Calculated properties

compound  symmetry  functional  remark  formation energy from the elements [eV/atom]  measured
ordered Sn0.5Ge1.5C  No. 8  GGA-PBEsol  -  0.54  -
Mo3WSSe7  No. 156  LDA  doubtful: it includes the strain energy of another functional's geometry  -0.74  -
InAg3  No. 139  GGA-PBEsol  -  -0.07  -
PtS2O8  No. 12  r²SCAN+D3(BJ)  doubtful: it relaxed to a cell whose proportions differ from the given one's by over 8%  -1.07  -
Sn3Ca2O8  No. 12  HSE  -  -2.16  -
Ru2Ta2CN  No. 6  PET-OMat-S (machine-learned potential)  -  -0.21  -
In2AlNSb2  P3m1  r²SCAN  -  -0.03  -
Ti4Cr4C3N  I4mm  r²SCAN  -  -0.75  -
LuPO4  P4/nbm  MACE-MPA-0+D3(BJ) (machine-learned potential)  -  -3.14  LuPO4 (I41/amd): formation enthalpy -1956 kJ/mol (powder, 298.15 K, oxide-melt solution calorimetry)
Co3Ni2Ag  No. 123  r²SCAN+rVV10  -  0.18  -
TaZr3  Pmm2  rVV10  doubtful: it includes the strain energy of another functional's geometry  0.15  -
Sn2PbMgTe4  No. 10  BEEF-vdW  -  -0.43  -
Mn3ZnTe4  No. 160  r²SCAN  not the ground state  -0.56  -
MoZrTe4  No. 59  PET-MAD-S 1.6 (machine-learned potential)  doubtful: it includes the strain energy of another functional's geometry  -0.59  -
Zn2Pd2Ca  No. 139  PET-OMat-S (machine-learned potential)  -  -0.55  -
chalcopyrite cadmium germanium diarsenide  No. 122  LDA  -  -0.06  formation enthalpy -64.8 kJ/mol
Na2CsP  No. 166  PET-MAD-S 1.6 (machine-learned potential)  -  -0.38  -
ScSbSe  No. 129  r²SCAN  -  -1.25  -
Ba2Sr2In3GaAl4  I4mm  PET-OMat-S (machine-learned potential)  -  -0.34  -
PdCaAs  No. 187  r²SCAN  -  -1.06  -
CaAu2SiTe4  No. 121  PET-OMat-S (machine-learned potential)  -  -0.38  -
AlInCu2SeS3  No. 1  LDA  doubtful: it includes the strain energy of another functional's geometry  -0.67  -
ordered Ta0.5Nb0.5Ru3  No. 123  GGA-PBEsol  -  -0.15  -
AgCo2Ti2  No. 71  GGA-PBEsol  -  -0.12  -